First-principles data

Within r²SCAN, BeCsBr<sub>3</sub> (R3m, no. 160) is found to have a formation enthalpy of -1.55 eV/atom.

boehmite (aluminum oxyhydroxide) (Cmc2<sub>1</sub>, no. 36) was studied in r2SCAN+rVV10, at 0 K, by one route, where its spontaneous polarization equals 24.5 μC/cm².

Within r²SCAN, Ti<sub>2</sub>Cr<sub>3</sub>CN<sub>4</sub> (R-3m, no. 166) is found to have a mass per unit volume of 5.73 g/cc, a formation energy with respect to competing phases of 23 meV per atom, a cohesive energy per atom of 5.76 eV/atom and an electronic density of states at the Fermi level N(E<sub>F</sub>) of 0.14 per eV per atom.

Na2Ta4O11 (R-3c) was studied in HSE, where its theoretical band-gap energy equals 5.05 eV. Measurements on it find a band gap of 4.1 eV (powder, UV-vis diffuse reflectance).

RhLa<sub>2</sub>N<sub>3</sub> (Immm, no. 71) was studied in r2SCAN+rVV10, where its mass per unit volume equals 7.65 g/cc, its cohesive energy per atom equals 5.94 eV/atom and its electronic density of states at the Fermi level N(E<sub>F</sub>) equals 0.368 per eV per atom.

ZrAuTlTe<sub>3</sub> (Cmc2<sub>1</sub>, no. 36) was studied in r2SCAN, of the electrons alone, at long wavelengths, where its n equals 3.782 and its Δn equals 0.744.

hafnium(IV) nitride (R-3m, no. 166) was studied in r2SCAN+rVV10, where its formation enthalpy equals -1.87 eV/atom.

elpasolite-type N<sub>2</sub>H<sub>8</sub>NaAlF<sub>6</sub> was studied in HSE, where its theoretical band-gap energy equals 9.07 eV.

Within rev-vdW-DF2, Nb<sub>2</sub>AgS<sub>4</sub> (P3m1, no. 156) is found to have a formation enthalpy of -0.98 eV/atom.

Si<sub>15</sub>N<sub>19</sub> (C2/m, no. 12) was studied in DD-r2SCANH, where its smallest vertical gap relative to the band gap E<sub>g</sub>, both from DD-r2SCANH equals 0.91 eV.

Ca(SCN)2 (C2/c) was studied in r2SCAN+rVV10, where its volume per atom equals 16.8 Å3/atom. As measured, Ca(SCN)2 (C2/c) has a volume of 17.37 Å³/atom (diffraction).

L12 La3In (Pm-3m) was studied in r2SCAN+rVV10, where its mass per unit volume equals 6.90 g/cc, its cohesive energy per atom equals 4.23 eV/atom and its electronic density of states at the Fermi level N(E<sub>F</sub>) equals 1.313 per eV per atom.